Computed values

Crystal & Space group & Case & Theory & Remark & Result & measured \\
\hline
tetragonal CClN & I4mm, tetragonal & external pressure of 4.5 GPa & vdW-DF3-opt1 & - & volume 17.0 Å³ per atom & CClN (Pmmn) at ambient pressure: volume = 21.63 Å³/atom (diffraction) \\
ilmenite-type MgGeO$_3$ & R$\bar{3}$, rhombohedral & uniaxial [1$\bar{1}$00] strain of -1.5% & HSE06 hybrid DFT & - & calculated band gap 6.06 eV & unstrained MgGeO3 (Pbca): optical gap = 5.68 eV (polycrystal, 295 K, diffuse reflectance) \\
HfSnPtS6 & P-31c & - & SCAN+rVV10 & - & energy of formation -0.90 eV per atom & - \\
coesite (SiO$_2$) & C2/c, monoclinic & under biaxial strain of +2% in the (100) plane & mBJ & - & calculated smallest direct gap 7.950 eV & unstrained SiO2 (P42/mnm): optical gap = 8.75 eV (single crystal, 290 K, optical absorption threshold) \\
orthorhombic Mg$_4$Pd$_3$Cu & Cmcm, orthorhombic & - & r2SCAN+D3(BJ)+SOC & doubtful: it includes the strain energy of another functional's geometry & energy of formation -0.56 eV per atom & - \\
tetragonal AgAuZnSiTe$_4$ & I$\bar{4}$, tetragonal & - & HSE06 hybrid DFT & - & calculated smallest direct gap 0.634 eV & - \\
ZnSn2Se3 & I4/mmm & - & HSE06 hybrid DFT & doubtful: it includes the strain energy of another functional's geometry & energy of formation -0.41 eV per atom & - \\
TiCo6Ge6 & P6/mmm & - & OFR2 & - & density of states within about 0.4 eV of the Fermi level 0.716 states/eV per atom & - \\
skippenite (Bi2Se2Te) & R-3m & +3% biaxial strain in the (11-20) plane & GFN1-xTB (tight binding) & - & energy relative to the unstrained cell 7.599 meV/atom; mean in-plane stress, positive in tension 1.356 GPa & - \\
hexagonal Zr$_3$PtNiAgAl$_3$ & P$\bar{6}$, hexagonal & - & vdW-DF2 & - & density of states within about 0.4 eV of the Fermi level 0.619 states/eV per atom & - \\
trigonal TiNbSe$_2$Te$_2$ & P3m1, trigonal & - & r2SCAN+rVV10 & - & volume 24.6 Å³ per atom & - \\
33R-SiC & - & biaxially strained by +2.4% in the (10$\bar{1}$0) plane, cell otherwise fixed & Vashishta (force field) & - & energy relative to the unstrained cell 18.47 meV/atom; mean in-plane stress, positive in tension 11.03 GPa & - \\
orthorhombic VW$_3$O$_8$ & Pmmn, orthorhombic & - & r2SCAN meta-GGA & - & density 9.342 g/cm³; mean distance to the nearest neighbour 1.954 Å; lattice constant a 6.814 Å; lattice constant b 6.843 Å; lattice constant c 5.569 Å & - \\
monoclinic NaGaCr$_2$O$_8$ & C2/m, monoclinic & under biaxial strain of +2.4% in the (100) plane & DFT (PBEsol) & - & calculated band gap 2.12 eV & - \\
monoclinic NdGdBiSb$_3$ & C2/m, monoclinic & - & PBE+U & - & lattice constant a 6.183 Å; lattice constant b 6.293 Å; lattice constant c 18.30 Å; β of the conventional cell 90.40 ° & - \\
trigonal BaCdAu$_2$As$_2$ & P$\bar{3}$m1, trigonal & - & r2SCAN meta-GGA & - & density of states within about 0.2 eV of the Fermi level 0.247 states/eV per atom & - \\
M'-YTaO$_4$ & - & - & DD-r2SCANH & - & calculated band gap 6.67 eV & optical gap = 5.1 eV (at an unstated temperature, from absorption and luminescence, on a powder) \\
cubic Cu$_7$Pb & Fm$\bar{3}$m, cubic & - & vdW-DF2 & - & calculated band gap 0.00 eV & - \\
monoclinic Pt$_2$Ni$_3$Al$_5$ & C2/m, monoclinic & under biaxial strain of +3% in the (001) plane & optB88-vdW & - & calculated band gap 0.00 eV & - \\
hexagonal ReB$_2$ & P6$_3$/mmc, hexagonal & - & DFT (PBEsol) & - & density of states within about 0.4 eV of the Fermi level 0.362 states/eV per atom & - \\
triclinic C$_{26}$H$_8$I$_2$F$_{14}$N$_2$O$_4$ & P$\bar{1}$, triclinic & - & HSE06+D3(BJ) & without LO-TO splitting & top optical phonon 3224 cm⁻¹ & - \\
trigonal Co$_3$Ti$_2$Si & P$\bar{3}$m1, trigonal & - & r2SCAN meta-GGA & - & volume 12.3 Å³ per atom & - \\
monoclinic CaGeCl$_4$ & C2/m, monoclinic & using the CaSnCl$_4$ cell parameters & DD-RSH-CAM & - & calculated band gap 4.98 eV & - \\
orthorhombic Al$_3$In$_3$P$_2$N$_3$Sb & Pmm2, orthorhombic & under biaxial strain of +0.5% in the (100) plane & HSE06 hybrid DFT & - & calculated band gap 0.00 eV & - \\
tetragonal ZnHf$_4$In$_5$ & P4/mmm, tetragonal & - & DFT (PBEsol) & - & lowest optical phonon at the zone centre (negative if imaginary) 20.97 cm⁻¹ & - \\
trigonal Ga$_3$AlSe$_3$S & P3m1, trigonal & biaxially strained by +1.5% in the (0001) plane, cell otherwise fixed & HSE06+D3 & - & calculated smallest direct gap 1.917 eV; energy relative to the unstrained cell 4.070 meV/atom; mean in-plane stress, positive in tension 1.804 GPa & - \\
trigonal MgCdZn$_4$O$_6$ & P3, trigonal & under biaxial strain of +3% in the (0001) plane & evGW@r2SCAN & - & calculated band gap 3.24 eV & - \\
triclinic Mg$_3$ZnTi$_2$Si$_2$O$_{12}$ & P1, triclinic & - & r2SCAN meta-GGA & - & energy of formation -2.98 eV per atom & - \\
tetragonal CrHf$_2$NbN$_4$ & I$\bar{4}$m2, tetragonal & using the CrTi$_2$NbN$_4$ cell parameters & DFT (PBEsol) & - & net moment 0.30 μB per atom & - \\
tetragonal Ta$_2$NbGa$_2$ & P4/mbm, tetragonal & - & SCAN+rVV10 & doubtful: it includes the strain energy of another functional's geometry & energy of formation -0.39 eV per atom & - \\
cubic NpAl$_3$ & Pm$\bar{3}$m, cubic & uniaxial [110] strain of +4.5% & SevenNet-0 (machine-learned potential) & not the ground state & volume 19.4 Å³ per atom & - \\
hexagonal BaLiBi & P6$_3$/mmc, hexagonal & under +1.8% shear between [0001] and [1$\bar{1}$00] & HSE06 hybrid DFT & doubtful & mean electron mass 0.34 electron masses & - \\